B5P3AsSb (R3m) by r2SCAN (remark: without LO-TO splitting) -> highest optical phonon frequency at Γ 809 cm-1
SnPtLa (P-6m2), -2.4% biaxial strain in the (11-20) plane by PBEsol (remark: without LO-TO splitting) -> highest optical phonon frequency at Γ 180 cm-1
Pt2Nb (Immm), -1.6% biaxial strain in the (001) plane by SOGGA11 (remark: without LO-TO splitting) -> highest optical phonon frequency at Γ 197 cm-1
SnIrZrLi (F-43m) by PBEsol (remark: without LO-TO splitting) -> highest optical phonon frequency at Γ 391 cm-1
ordered Si0.25Ge0.75 (R-3m) by GFN1-xTB (tight binding) (remark: without LO-TO splitting) -> highest optical phonon frequency at Γ 378 cm-1
Al4Ir6VTa (I4/mmm), +2.4% uniaxial strain along [001], other dimensions held by r2SCAN (remark: without LO-TO splitting) -> highest optical phonon frequency at Γ 379 cm-1
LaRuGe2 (R-3m) by r2SCAN (remark: without LO-TO splitting) -> highest optical phonon frequency at Γ 219 cm-1
Ba4As2HBr (R-3m), -1.5% biaxial strain in the (0001) plane by r2SCAN+D4 (remark: without LO-TO splitting) -> highest optical phonon frequency at Γ 667 cm-1
ScK2SbTe3S (Pm), +2.4% uniaxial strain along [001], other dimensions held by PBEsol (remark: without LO-TO splitting) -> highest optical phonon frequency at Γ 242 cm-1
TiPtHg (P4/nmm), on the lattice of TiPtAu by HSE06 (remark: without LO-TO splitting) -> highest optical phonon frequency at Γ 309 cm-1
Ca2PtAu (Fm-3m) by r2SCAN (remark: without LO-TO splitting) -> highest optical phonon frequency at Γ 218 cm-1
Pb2Y (Cmcm), +1.5% biaxial strain in the (100) plane by r2SCAN (remark: without LO-TO splitting) -> highest optical phonon frequency at Γ 146 cm-1
GdMnCo4 (F-43m) by SevenNet-0 (machine-learned potential) (remark: not the ground state; without LO-TO splitting) -> highest optical phonon frequency at Γ 282 cm-1
BiTi2 (I4/mmm), +1% biaxial strain in the (100) plane by r2SCAN (remark: without LO-TO splitting) -> highest optical phonon frequency at Γ 274 cm-1
Zn3PbSSe3 (Cm), on the lattice of HgZn3SSe3 by PET-OMat-S (machine-learned potential) (remark: without LO-TO splitting) -> highest optical phonon frequency at Γ 313 cm-1
Cu5Ag (P4/mmm), -1.5% uniaxial strain along [110] by r2SCAN (remark: doubtful: the k-mesh, or the interpolation on it, may be too coarse; without LO-TO splitting) -> highest optical phonon frequency at Γ 244 cm-1
alpha-PbO (P4/nmm) by r2SCAN+rVV10 (remark: without LO-TO splitting) -> highest optical phonon frequency at Γ 421 cm-1
PtRhSi (F-43m) by PBEsol (remark: without LO-TO splitting) -> highest optical phonon frequency at Γ 361 cm-1
SnMg3S2Te2 (P3m1), at 6 GPa by r2SCAN (remark: without LO-TO splitting) -> highest optical phonon frequency at Γ 402 cm-1
VO (vanadium monoxide) (P4/nmm), +0.75% shear strain between [100] and [001] by MACE-MPA-0 (machine-learned potential) (remark: doubtful: it relaxed to a cell whose proportions differ from the given one's by over 8%; without LO-TO splitting) -> highest optical phonon frequency at Γ 296 cm-1
GaCuPd4As (P4/mmm) by PBEsol (remark: without LO-TO splitting) -> highest optical phonon frequency at Γ 232 cm-1
In2TaAsO8 (Cmmm), on the lattice of Ga2TaAsO8 by r2SCAN (remark: without LO-TO splitting) -> highest optical phonon frequency at Γ 997 cm-1
PbSr3O4 (Amm2) by r2SCAN (remark: without LO-TO splitting) -> highest optical phonon frequency at Γ 288 cm-1
AlSc6N7 (Immm) by HSE06 (remark: without LO-TO splitting) -> highest optical phonon frequency at Γ 733 cm-1
AlRuBa2O6 (Fm-3m) by r2SCAN (remark: not the ground state; doubtful: the differences between the cells may be largely numerical noise or rounding; without LO-TO splitting) -> highest optical phonon frequency at Γ 724 cm-1
AlGaZn3S6 (R3m) by r2SCAN+D3(BJ) (remark: without LO-TO splitting) -> highest optical phonon frequency at Γ 441 cm-1
NaLiO (F-43m) by PBEsol (remark: without LO-TO splitting) -> highest optical phonon frequency at Γ 370 cm-1
Ba2As (Fm-3m) by r2SCAN (remark: without LO-TO splitting) -> highest optical phonon frequency at Γ 125 cm-1
Bi3AlGa3N (Pmm2) by PBEsol (remark: without LO-TO splitting) -> highest optical phonon frequency at Γ 666 cm-1
RbBa2TaO5 (Immm), +1.6% biaxial strain in the (010) plane by r2SCAN+D3(BJ) (remark: without LO-TO splitting) -> highest optical phonon frequency at Γ 678 cm-1
CuAu-ordered copper aluminum sulfide, at 3 GPa by PBEsol (remark: without LO-TO splitting) -> highest optical phonon frequency at Γ 465 cm-1 [experiment: CuAlS2 (I-42d) at ambient pressure: highest zone-centre phonon 446 cm⁻¹ (single crystal, 300 K, Raman scattering)]
LiRu2Si (Fm-3m) by r2SCAN (remark: without LO-TO splitting) -> highest optical phonon frequency at Γ 512 cm-1